r2SCAN meta-GGA predicts that Pd2YbSi [Pnma] has a volume of 17.4 Å³/atom. In experiments on Pd2YbSi (Pnma), the volume is 16.92 Å³/atom (298 K, diffraction). r2SCAN+U predicts that FeSr2O3 [Immm] has an electron density of states mass of 1.4 m_e, an effective density of conduction states at 300 K of 3.9e+19 per cm³, a distance to the next conduction band of its spin of 1.06 eV, a hole mass of 1.8 m_e, a hole density of states mass of 5.1 m_e and an effective density of valence states at 300 K of 2.9e+20 per cm³. r2SCAN meta-GGA predicts that Tl2CuZnF6 [I4/mmm] has a nearest neighbours (Cu–F) of 1.92 Å, a nearest neighbours (Zn–F) of 1.95 Å and a nearest neighbours (Tl–F) of 2.86 Å. HSE06 hybrid DFT predicts that K3Co2F7 [C2] has a theoretical least direct gap of 5.10 eV.